Calculated properties

1. BaLa2Co3O9 (P-3): r2SCAN+U computed VBM–CBM gap 0.0 eV
2. monoclinic C$_7$H$_6$CuN$_5$ (P2$_1$): HSE06 computed VBM–CBM gap 3.2 eV
3. trigonal BaLuHO$_2$ (P3$_2$21): HSE06 computed VBM–CBM gap 5.2 eV
4. tetragonal YOsPO (P4/nmm): HSE06 computed VBM–CBM gap 0.0 eV
5. trigonal K$_3$Cu$_2$MnBr$_9$ (P$\bar{3}$m1): HSE06 computed VBM–CBM gap 0.0 eV
6. trigonal LiEuGaF$_6$ (P$\bar{3}$1c): HSE06 computed VBM–CBM gap 2.6 eV
7. monoclinic Rb$_2$CmTe$_3$O$_{12}$ (C2/m): HSE06 computed VBM–CBM gap 1.7 eV
8. orthorhombic LiHoZrS$_4$ (Imma): HSE06 (remark: 4f levels left out) computed VBM–CBM gap 2.0 eV
9. Rb2AgF5 (P4/mmm): HSE06 computed VBM–CBM gap 2.2 eV
10. cubic double perovskite Ba$_2$YBiO$_6$: HSE06 computed VBM–CBM gap 3.9 eV
11. rhombohedral KCoAsO$_4$ (R$\bar{3}$): HSE06 computed VBM–CBM gap 3.8 eV
12. orthorhombic Li$_2$AgGeF$_8$ (Cmmm): HSE06 computed VBM–CBM gap 3.1 eV
13. monoclinic NaNiTc$_2$O$_8$ (C2/m): HSE06 computed VBM–CBM gap 0.0 eV
14. monoclinic CuFe$_2$Cl$_6$ (Cc): HSE06 computed VBM–CBM gap 1.4 eV
15. trigonal Rb$_2$GdDyO$_4$ (P$\bar{3}$m1): HSE06 (remark: 4f levels left out) computed VBM–CBM gap 5.2 eV
16. rhombohedral Cs$_2$RbMn$_3$Cl$_9$ (R$\bar{3}$m): HSE06 computed VBM–CBM gap 5.4 eV
17. monoclinic Gd$_4$CoCl$_5$ (C2/m): HSE06 computed VBM–CBM gap 0.6 eV
18. cubic Rb$_4$PbNp$_3$O$_{12}$ (Im$\bar{3}$m): r2SCAN computed VBM–CBM gap 1.7 eV
19. monoclinic ZnC$_2$O$_4$·2H$_2$O (C2/c): HSE06 computed VBM–CBM gap 5.1 eV
20. As5Te7I (Cm): HSE06 computed VBM–CBM gap 0.6 eV
21. orthoenstatite-type magnesium metagermanate: HSE06 computed VBM–CBM gap 5.0 eV [experimental value: optical gap = 5.68 eV (polycrystal, 295 K, diffuse reflectance)]
22. monoclinic Sc$_6$P$_2$Te$_3$Se (C2/m): HSE06 computed VBM–CBM gap 0.0 eV
23. trigonal LiLaPt$_2$Ge$_2$ (P$\bar{3}$m1): HSE06 computed VBM–CBM gap 0.0 eV
24. monoclinic CuCr$_2$(P$_2$O$_7$)$_2$ (P2$_1$/c): HSE06 computed VBM–CBM gap 3.8 eV
25. orthorhombic Nb$_{12}$MoSn$_3$ (Pmmm): r2SCAN computed VBM–CBM gap 0.0 eV
26. orthorhombic Zn$_2$NBr (Pnma): HSE06 computed VBM–CBM gap 3.4 eV [experimental value: Zn2NBr (Pna21): band gap = 3.28 eV]
27. SnP (P-3m1): r2SCAN+rVV10 computed VBM–CBM gap 0.0 eV
28. cubic ordered YSe$_{0.25}$S$_{0.75}$ (Pm$\bar{3}$m): HSE06 computed VBM–CBM gap 0.0 eV
29. trigonal Ag$_4$InAl$_2$ (P3m1): r2SCAN computed VBM–CBM gap 0.0 eV
30. monoclinic CsGaS$_3$ (P2$_1$/c): HSE06 computed VBM–CBM gap 3.7 eV [experimental value: optical gap = 2.78 eV (at an unstated temperature, by diffuse reflectance spectroscopy, on a powder)]
31. tetragonal PtSn$_5$Se$_4$ (I4/mmm): HSE06 computed VBM–CBM gap 0.0 eV
32. tetragonal NaSr$_2$SbO (P4/mmm): HSE06 computed VBM–CBM gap 1.0 eV